Zn$_3$Lu$_4$Ga (space group No. 123), constrained to the Mg$_3$Lu$_4$Ga lattice; r2SCAN meta-GGA; calculated E$_{gap}$ 0.0 eV
CSi$_7$ (space group No. 115), uniaxial strain ∥ [110]: +3%; GFN1-xTB (tight binding); calculated E$_{gap}$ 0.0 eV
Mg$_5$Ni$_3$O$_8$ (space group No. 166), magnetic ordering: UUD; HSE06 hybrid DFT; calculated E$_{gap}$ 4.9 eV
Ta4W5 (space group P-3m1); optB88-vdW; calculated E$_{gap}$ 0.0 eV
PbSi$_4$O$_9$ (space group No. 5); GW (G0W0 from HSE06); calculated E$_{gap}$ 5.6 eV
PbO (space group No. 129); HSE06@PBE; calculated E$_{gap}$ 2.5 eV [measured: band gap = 1.9 eV (tetragonal, indirect)]
CdHfN$_2$ (space group No. 156), constrained to the ZnHfN$_2$ lattice; B3PW91; calculated E$_{gap}$ 3.4 eV
C$_{14}$H$_{10}$N$_2$ (space group No. 14), 0.5 GPa; HSE06+D3(BJ); calculated E$_{gap}$ 3.4 eV
CrW3C2N2 (space group P3m1); HISS+SOC; calculated E$_{gap}$ 0.0 eV
MgZnGeO$_4$ (space group No. 8); r2SCAN+rVV10; calculated E$_{gap}$ 2.5 eV
Mg$_2$Y$_3$Sn (space group No. 164), ε$_{biax}$ = +2.4% in the (0001) plane; AM05; calculated E$_{gap}$ 0.0 eV
SnSb (space group No. 53); r2SCAN+SOC; calculated E$_{gap}$ 0.0 eV [measured: SnSb (alloy, R-3m): band gap = 0 eV (metallic, no gap)]
SnPbAs$_2$ (space group No. 160), +3.6% [11$\bar{2}$0]/[1$\bar{1}$00] shear strain; HSE06 hybrid DFT; calculated E$_{gap}$ 0.0 eV
IrMn$_3$Ag$_2$ (space group No. 6), ε$_{biax}$ = -3% in the (001) plane; HSE06 hybrid DFT; calculated E$_{gap}$ 0.0 eV
HfAgF$_6$ (space group No. 148); r2SCAN meta-GGA; calculated E$_{gap}$ 0.0 eV
YLuC$_3$N$_6$ (space group No. 8); DD-PBE0; calculated E$_{gap}$ 4.0 eV